When BaK2O4Ra2 [R-3m] is calculated with r2SCAN, the mean atomic volume is 22 Å³ per atom. When Br12LiRhSc6 [R-3] is calculated with r2SCAN+rVV10, the mean atomic volume is 26 Å³ per atom. Experiment gives SiTh (Pnma) a volume of 24.08 Å³/atom (diffraction). We ran r2SCAN+rVV10 on SiTh [Cmcm] and found that its mean atomic volume is 24 Å³ per atom. We ran r2SCAN on ScCu3Al2 [P6/mmm] and found that its mean atomic volume is 15 Å³ per atom. When CaBi2O4 [C2/m] is calculated with r2SCAN+rVV10, the mean atomic volume is 17 Å³ per atom. We ran PBEsol on K2MgAu9 [Pmm2] and found that its mean atomic volume is 21 Å³ per atom. When TiTa(PO4)3 [R-3] is calculated with r2SCAN, the mean atomic volume is 14 Å³ per atom. We ran r2SCAN on Zr2Ti2WC5 [C2/m] and found that its mean atomic volume is 11 Å³ per atom. We ran r2SCAN+rVV10 on Mg2Sb2Sr7Te6 [P-3m1] and found that its mean atomic volume is 35 Å³ per atom. We ran r2SCAN on NaMgZnBeScSe5 [P1] and found that its mean atomic volume is 21 Å³ per atom. When MgO5Zn4 [P21] is calculated with r2SCAN+rVV10, the mean atomic volume is 12 Å³ per atom. As measured, O4SnW (Pnna) has a volume of 13.65 Å³/atom (diffraction). When orthorhombic O4SnW is calculated with HSE06, the mean atomic volume is 14 Å³ per atom. When AgCsS3Zr [P21/m] is calculated with r2SCAN+rVV10, the mean atomic volume is 26 Å³ per atom. We ran r2SCANh on CuGaMo8N32Zn22 [Cm] and found that its mean atomic volume is 12 Å³ per atom. As measured, InSe2Tl (I4/mcm) has a volume of 27.77 Å³/atom (diffraction). We ran r2SCAN+rVV10 on InSe2Tl [C2/c] and found that its mean atomic volume is 30 Å³ per atom. When HfIr3La4O14 [R-3m] is calculated with r2SCAN, the mean atomic volume is 13 Å³ per atom.